Computed values

DFT-HSE06 predicts that the (001) surface of Li2SnF6 in P42/mnm (4.6 Å film) has a theoretical energy gap of 8.01 eV.

r²SCAN+SOC predicts that YPd3Au4 in Immm has a ΔEf of -0.50 eV/atom.

Measurements on Lu2SiO5 (P21/c) find a = 8.987, b = 6.706, c = 6.595 Å (X-ray diffraction, on the paper's own axes). DFT-r2SCAN predicts that Lu₂SiO₅ in P2₁/c has a lattice parameter a of 9.048 Å, a b-axis lattice constant of 6.632 Å, a c lattice constant of 6.613 Å and a cell angle beta (conventional cell) of 101.4 deg.

optB86b-vdW+U predicts that the KLiZnTe₂(110) surface in C2/m (thickness t = 8.3 Å) (remark: doubtful: it includes the strain energy of another functional's geometry) has a specific surface energy of 0.51 J m⁻².

DFT-r2SCAN predicts that a neutral La vacancy in MgLa2Au3Ga4 in P-4m2 (30-atom cell) has a N(E) within ~0.4 eV of EF of 0.491 states/eV per atom.

DFT-r2SCAN gives CrPt₆In in P4/mmm a N(E) within ~0.4 eV of EF of 0.884 states/eV per atom, an electron spin polarization in an energy window around EF of 38.24 % and a maximum atom-resolved spin moment of 3.098 μ_B.

DFT-r2SCAN gives CoNi in P6̄m2 a mean atomic volume of 10.6 Å³/atom.

DFT-HSE06 predicts that a neutral Ca vacancy in Ca2MgAu in P4/mmm (32-atom cell) has a N(E) within ~0.4 eV of EF of 0.596 states/eV per atom.

DFT-r2SCAN gives the point defect Cd_Au in Au₄Ag in C2/m (1 in every 24 substituted) a lattice parameter a of 9.100 Å, a b-axis lattice constant of 4.167 Å, a c lattice constant of 6.442 Å, an average distance from the dopant site to its 12 nearest neighbors of 2.923 Å and a change in cell volume per atom of 0.389 %.

DFT-r2SCAN predicts that the point defect Sb_Si in Zr₂Ge₃SiN₈ in R3m (1 in every 4 substituted) has a lattice parameter a of 5.986 Å, a c lattice constant of 15.60 Å, an average distance from the dopant site to its 3 nearest neighbors of 2.025 Å and a change in cell volume per atom of 0.586 %.

DFT-r2SCAN gives the neutral point defect Va_Nb (site 3 of 3) in TiNb₂N₃ in P6̄m2 (calculated in a cell of 48 atoms) a mean radial shift ⟨Δr⟩ of the defect's first neighbours (negative if inward) of 0.056 Å and a largest displacement magnitude among host-lattice atoms of 0.100 Å.

MACE-MPA-0 (machine-learned potential) gives AgInSn₂ in P4/mmm a lowest ω_opt(Γ) (< 0 if imaginary) of 11.60 cm⁻¹.

DFT-HSE06 gives the (10-10) surface of CaZnGe in P-62m (6.0 Å film) (remark: doubtful: it includes the strain energy of another functional's geometry) a specific surface energy of 1.17 J m⁻².

PET-OMat-S (machine-learned potential) predicts that LaZnAsN in R3m has a ΔEf of -0.77 eV/atom.

BEEF-vdW gives Li₆PO₅Cl in F4̄3m a theoretical width of the largest electronic gap close to EF of 5.796 eV and a theoretical occupied-unoccupied gap of 5.796 eV.

DFT-PBEsol gives the neutral point defect Va_Ga (site 1 of 4) in Ga₂AlAs₃ in P3m1 (calculated in a cell of 36 atoms) a net μ_spin per cell of 1 μ_B and a maximum atom-resolved spin moment of 0.099 μ_B.

B1WC gives Pt substituting for Te in InSiTe3 in P-31m (1 in 18) a theoretical width of the largest electronic gap close to EF of 1.116 eV and a theoretical occupied-unoccupied gap of 1.116 eV.

DFT-PBEsol gives FeRhCu2 in I-4m2 a second-order elastic constant C12 of 162.8 GPa, a second-order elastic constant C13 of 172.2 GPa, a second-order elastic constant C33 of 267.2 GPa, a second-order elastic constant C44 of 105.1 GPa, a maximum atom-resolved spin moment of 2.908 μ_B and a polycrystalline Poisson's ratio ν (Hill average) of 0.334.

DFT-HSE06 gives the (100) surface of weissbergite (TlSbS2) in P-1 (8.6 Å film) a conduction band minimum below the vacuum level of 3.50 eV.

DFT-PBEsol gives the point defect Mn_Co (next to 12 Co) in tau-Co₂₃B₆ (1 in every 23 substituted) a N(E) within ~0.4 eV of EF of 1.121 states/eV per atom, an electron spin polarization in an energy window around EF of -46.48 %, a net μ_spin per cell of 28.75 μ_B and a maximum atom-resolved spin moment of 2.645 μ_B.

DFT-PBEsol gives Pt₆Te₇I in R3m (large pair separation) (remark: doubtful: the reference from which the result counts may be unsound) a pair interaction energy E_int (negative values indicate attraction) of -0.063 eV.

DFT-r2SCAN gives a neutral Cu vacancy (next to 8 Al and 3 Co) in RuCoCu2Al6 in P3m1 (30-atom cell) a N(E) within ~0.4 eV of EF of 0.362 states/eV per atom.

r²SCAN+rVV10 predicts that the neutral point defect Va_Pd (site 2 of 5) in WPd₁₂In₃ in P4/mmm (calculated in a cell of 32 atoms) has a N(E) within ~0.4 eV of EF of 0.446 states/eV per atom.

r²SCAN-L gives the Ti₄FeNi(100) surface in Cmmm (thickness t = 8.4 Å) a vacuum work function of 3.92 eV.

PET-OMAD-S (machine-learned potential) gives LaSc₅Zn₄ in P4/mmm a ΔEf of -0.30 eV/atom.

HISS predicts that the point defect Ti_In in A15 Nb₃In (1 in every 8 substituted) has a N(E) within ~0.4 eV of EF of 0.883 states/eV per atom.

DFT-r2SCAN predicts that a (100) slab of CaZn₂GaAl (~10 Å slab cut parallel to {100} of the tetragonal parent structure, with In occupying the outermost Al sites) has a vacuum work function of 4.06 eV.

DFT-r2SCAN predicts that the point defect N_S (4-fold site) in V₃S₄ in P6₃/m (1 in every 16 substituted) has a N(E) within ~0.4 eV of EF of 0.480 states/eV per atom.

PET-OMAD-S (machine-learned potential) gives Ta₂Nb₂C₃ in R3̄m a lowest ω_opt(Γ) (< 0 if imaginary) of 58.48 cm⁻¹.

DFT-r2SCAN predicts that the neutral point defect Hᵢ in Al₈P₇As in Pm (calculated in a cell of 32 atoms) has a largest displacement magnitude among host-lattice atoms of 0.083 Å.

HISS gives the (100) surface of WMo3C4 in Pmn21 (7.2 Å film) a theoretical energy gap of 0.00 eV.

SevenNet-l3i5+D3(BJ) (machine-learned potential) predicts that an atomically thin sheet of In₃Ga₃SSe₅ in Cm (2-layer slab) has an energy of cleavage of 0.28 J m⁻².